Computed values

- alpha-tantalum hemicarbide [No. 164]: GGA-PBEsol atomic volume 13.6 Å^3/atom; vs observed: volume 13.77 Å³/atom (293 K, diffraction)
- tetragonal ordered K0.75Na0.25In0.5Al0.5 [No. 115]: PET-MAD-S 1.6 (machine-learned potential) atomic volume 27.9 Å^3/atom
- monoclinic ordered W0.5Mo0.5Te2 [No. 12]: rev-vdW-DF2 atomic volume 25.4 Å^3/atom
- triclinic Cd3Br2Cl4 [No. 2]: PET-MAD-S 1.6+D3(BJ) (machine-learned potential) atomic volume 26.2 Å^3/atom
- monoclinic WTaS3Se [No. 12]: PBE+D3(BJ) atomic volume 18.8 Å^3/atom
- orthorhombic ordered Cd0.75Zn0.25Se0.25S0.75 [No. 25]: Stillinger-Weber (force field) atomic volume 24.3 Å^3/atom
- cubic copper(I) oxide [No. 224]: GGA-PBEsol atomic volume 12.6 Å^3/atom; vs observed: volume 12.96 Å³/atom (diffraction)
- monoclinic ordered W0.5Mo0.5Se2 [No. 6]: PBE+D3(BJ) atomic volume 19.8 Å^3/atom
- tetragonal ZrSnSr2O6 [No. 87]: MACE-MPA-0 (machine-learned potential) atomic volume 14.0 Å^3/atom
- rhombohedral Al3YO6 [No. 146]: r2SCAN+rVV10 atomic volume 9.5 Å^3/atom
- cubic lithium iodide [No. 225]: SevenNet-0+D3(BJ) (machine-learned potential) atomic volume 25.2 Å^3/atom; vs observed: volume 27.00 Å³/atom (diffraction)
- triclinic CSi4 [No. 1]: SevenNet-l3i5 (machine-learned potential) atomic volume 15.8 Å^3/atom